Volume: calculated and measured

CaC2O4·H2O (P21/c). Calculations give 10.65 Å³/atom with r2SCAN+rVV10. In the lab it is 10.98 Å³/atom (293 K, diffraction).

PbFCl-type CaHCl (P4/nmm). Calculations give 16.88 Å³/atom with HSE06, 16.38 Å³/atom with r2SCAN+rVV10, 16.69 Å³/atom with r2SCAN and 16.34 Å³/atom with rev-vdW-DF2. Experiment gives 16.96 Å³/atom (diffraction).

C12H16Cl2CuN4O2 (P-1). Calculations give 9.713 Å³/atom with r2SCAN+D3(BJ), 9.898 Å³/atom with HSE06+D3(BJ), 9.61 Å³/atom with r2SCAN+rVV10 and 9.775 Å³/atom with rVV10. In the lab it is 10.06 Å³/atom (123 K, diffraction).

LaTi2Al20 (Fd-3m). Calculations give 16.64 Å³/atom with LDA, 17.1 Å³/atom with r2SCAN, 17.15 Å³/atom with PBE0, 17.07 Å³/atom with MS2, 17.06 Å³/atom with PBEsol, 17.46 Å³/atom with PBE, 17.22 Å³/atom with HSE06 and 17.03 Å³/atom with r2SCAN+rVV10. Measurements give 17.52 Å³/atom (298 K, diffraction).